Calculated properties

formula  space group  case  functional  volume [Å³ per atom]  experiment
BeP  No. 12  -  r2SCAN meta-GGA  12.3  -
Al2GaAsP2  No. 119  -  DFT-LDA  20.8  -
CaAlSnH  No. 156  -  r2SCAN+D3(BJ)  20.2  -
wurtzite CdS  -  +1.5% uniaxial deformation along [1-100]  Stillinger-Weber (force field)  25.0  unstrained CdS (P63mc): volume = 25.12 Å³/atom (diffraction)
LaPtGe  No. 43  -  BEEF-vdW  23.6  -
ordered Mg0.2Cd0.8Te  No. 119  -2% (001) biaxial strain  r2SCAN meta-GGA  34.5  -
BeSnPAs  No. 9  -  PET-OMat-S (machine-learned potential)  21.4  -
AgSnGaF6  No. 149  pressure: 20 GPa  PET-OMat-S (machine-learned potential)  12.3  -
NaIrS2  No. 164  -  r2SCAN meta-GGA  17.9  -
InCu2Sn4  No. 166  -2% (11-20) biaxial strain  PET-OMAD-S (machine-learned potential)  22.1  -
AgGaGeSe4  No. 82  -  r2SCAN meta-GGA  25.5  -
B-type Sc2O3  -  +1.5% uniaxial deformation along [001]  DFT (PBEsol)  11.0  unstrained Sc2O3 (Ia-3): volume = 11.89 Å³/atom (296 K, diffraction)
Sn7Ge3PbSi  No. 156  pressure: 3 GPa  DFT (PBEsol)  29.2  -
NbAu5  No. 65  -  r2SCAN meta-GGA  17.6  -
Nb3CN2  No. 46  -  SevenNet-0 (machine-learned potential)  12.0  -
Ba2Pd2SiGe5  No. 38  -  DFT (PBEsol)  20.8  -